| Crystal | Space group | Case | Theory | Remark | Result | experiment |
|---|---|---|---|---|---|---|
| La3Pt2NiIn3 | P-62m | (10-10) surface, 13.1 Å film | LDA | - | D(E) averaged from about 0.2 eV below to about 0.2 eV above E_F 0.850 states/eV per atom | - |
| triclinic Au₅Ag₄Zn₄ | P-1 | neutral silver antisite on the gold site (next to 3 Ag, 4 Au and 5 Zn), calculated in a cell of 26 atoms | PBEsol | doubtful | D(E) averaged from about 0.4 eV below to about 0.4 eV above E_F 0.302 states/eV per atom | - |
| tetragonal Y₂Cu₃Zn₄Al | P-4m2 | silicon substituting for aluminum, site fraction 1/4 | r2SCAN | - | D(E) averaged from about 0.4 eV below to about 0.4 eV above E_F 0.490 states/eV per atom | - |
| tetragonal CuAlTe₂ | I-42d | ruthenium substituting for copper, site fraction 1/8 | r2SCAN | - | total magnetization of the cell 2.998 μ_B; largest atomic spin magnetic moment 1.987 μ_B | - |
| V2Mo3 | R-3m | - | r2SCAN | - | lattice parameter a 4.346 Å; c-axis lattice parameter 13.46 Å; crystallographic density D_x 8.820 g/cm3; mean nearest-neighbour distance 2.656 Å; min. internuclear distance 2.654 Å | - |
| trigonal Ba₂TiMnSe₆ | P-3m1 | - | optB88-vdW | - | magnetic moment 0.28 μB/atom | - |
| Ti4Ga2AlGe5 | C2 | - | HSE06 | - | D(E) averaged from about 0.4 eV below to about 0.4 eV above E_F 0.360 states/eV per atom | - |
| Ba3NbFe2O9 | P-3m1 | La substituting for Ba (site 2 of 2), 16.7% La | r2SCAN | - | D(E) averaged from about 0.4 eV below to about 0.4 eV above E_F 0.127 states/eV per atom; spin polarisation near the Fermi level 69.96 %; total magnetization of the cell 19 μ_B; largest atomic spin magnetic moment 3.956 μ_B | - |
| orthorhombic Cs₂PtCl₂Br₂ | Pmm2 | - | WC | doubtful: it includes the strain energy of another functional's geometry | formation energy per atom -1.35 eV per atom | - |
| cubic MgPd₂Cu | Fm-3m | - | r²SCAN-L | - | D(E) averaged from about 0.2 eV below to about 0.2 eV above E_F 0.177 states/eV per atom; mean Fermi velocity ⟨v_F⟩ 9.730 10⁵ m/s | - |
| monoclinic YSc₂Hf₃N₆(0 1 0) surface | C2/m | thickness t = 4.8 Å | HSE06 | - | D(E) averaged from about 0.2 eV below to about 0.2 eV above E_F 0.386 states/eV per atom | - |
| LaNbSi3 | P63/mmc | neutral Nb interstitial, 30-atom cell, from the pure elements | HSE06 | doubtful: it includes the strain energy of another functional's geometry | formation energy 4.11 eV | - |
| monoclinic Cs₄Bi₂O₅ | Cm | - | LAK | - | formation energy per atom -1.51 eV per atom | - |
| Fe6SiGe2 | P-62m | (10-10) surface, 22.3 Å film | HSE06 | doubtful: it includes the strain energy of another functional's geometry | surface energy 1.22 J/m^2 | - |
| tetragonal UAsS(0 0 1) surface | P4/nmm | thickness t = 7.9 Å | HISS | - | magnetic moment 0.85 μB/atom | - |
| monoclinic Hf₃V₂S₁₀ | C2/m | - | rVV10 | - | volume per atom 20.9 A^3/atom | - |
| orthorhombic Nb₆Mo₅Cu | Immm | - | PBEsol | - | D(E) averaged from about 0.4 eV below to about 0.4 eV above E_F 0.710 states/eV per atom; arithmetic mean of the Voigt and Reuss shear moduli 81.75 GPa; Young's modulus E in the Hill approximation 218.3 GPa; Poisson's ratio ν_H in the Hill approximation 0.335; polycrystalline longitudinal elastic wave velocity v_l 5.900 km/s; isotropic aggregate V_S 2.938 km/s | - |
| MnP-type PdGe | Pnma | (110) surface, 4.5 Å film | r2SCAN | - | theoretical bandgap 0.00 eV | - |
| Ti8GaC4 | C2/m | Ta substituting for Ti (site 2 of 2), 1 in 16 | r²SCAN-L | doubtful: it includes the strain energy of another functional's geometry | ΔE_sub 0.23 eV | - |
| beta-NaGaO₂(0 1 0) surface | - | thickness t = 3.6 Å | HSE06 | - | surface energy 1.13 J/m^2 | - |
| trigonal PdSeS | P3m1 | two-dimensional structure, 1-layer-thick film | r²SCAN-L | - | theoretical bandgap 0.98 eV | bulk PdSeS (PdS2 type): band gap = 0.65 eV |
| hexagonal Cu₃In | P6₃/mmc | - | r2SCAN | - | D(E) averaged from about 0.2 eV below to about 0.2 eV above E_F 0.306 states/eV per atom | - |
| tetragonal Co₂Pt₃Cu | P4/mmm | - | r2SCAN | - | D(E) averaged from about 0.2 eV below to about 0.2 eV above E_F 0.695 states/eV per atom; spin polarisation near the Fermi level -55.03 %; largest atomic spin magnetic moment 2.199 μ_B | - |
| monoclinic CuAlSeTe(0 1 0) surface | Cc | thickness t = 4.1 Å | HSE06 | - | E_vac − E_CBM 3.02 eV | - |
| CsRbO2Cl | Cm | - | LDA | doubtful: it includes the strain energy of another functional's geometry | formation energy per atom -1.40 eV per atom | - |
| rhombohedral NaBiF₆ | R-3 | neutral fluorine interstitial, 32-atom supercell, elemental reference states | HSE06 | doubtful: it includes the strain energy of another functional's geometry | formation energy 1.30 eV | - |
| orthorhombic V₆Ni₃Pt | Amm2 | - | PBEsol | - | theoretical bandgap 0.00 eV | - |
| orthorhombic Sr₂Pd₂Al(1 0 0) surface | Fdd2 | thickness t = 5.1 Å | r2SCAN | - | mean nearest-neighbour distance 2.700 Å; film thickness (nucleus to nucleus) 4.555 Å; min. internuclear distance 2.435 Å | - |
| trigonal CsRbHgF₆ | P3m1 | neutral cesium interstitial, calculated in a cell of 27 atoms | r²SCAN+D4 | - | D(E) averaged from about 0.4 eV below to about 0.4 eV above E_F 0.564 states/eV per atom | - |
| BN | P-6m2 | - | HSE06 | - | theoretical largest gap near E_F 5.679 eV; theoretical energy separation between the highest filled and lowest empty states 5.679 eV | optical gap = 6.04 eV (deep-UV cryogenic micro-photoluminescence of the exciton) |
| monoclinic Ti₃Co₂Ni₂Zn | Cm | - | HSE06 | - | magnetic moment 0.50 μB/atom | - |
| triclinic ordered Zn₀.₅Hg₀.₅GeP₁.₅As₀.₅ | P1 | - | HSE06 | - | reciprocal of the direction-averaged inverse hole effective mass 0.205 mₑ; mixing energy relative to Hg₂Ge₂P₃As and Zn₂Ge₂P₃As in the C2 structure 4.798 meV/atom | - |